crystal & space group & system & functional & mean atomic volume [Å³ per atom] & measured \\
\hline
gray tin (Sn) & - & - & SCAN & 35 & volume 34.19 Å³/atom (diffraction) \\
LaY2Co2B2O3 & I4/mmm & +0.5% biaxial strain in the (001) plane & r²SCAN & 13 & - \\
trigonal MgZn₅Te₆ & P3m1, no. 156 & - & PBEsol & 29 & - \\
Y8GaSb3Te4 & R-3m & - & r²SCAN & 29 & - \\
trigonal VRu₂MoN₄ & P3̄m1, no. 164 & - & PBEsol & 9 & - \\
monoclinic Pd₅Ag₄ & C2/m, no. 12 & - & PET-OMAD-S (machine-learned potential) & 15 & - \\
tetragonal Zn₂TiO₄ & - & - & HSE06 & 11 & volume 10.81 Å³/atom (diffraction) \\
rhombohedral Pb₄PtS₂Se₃ & R3m, no. 160 & - & PET-OMat-S (machine-learned potential) & 26 & - \\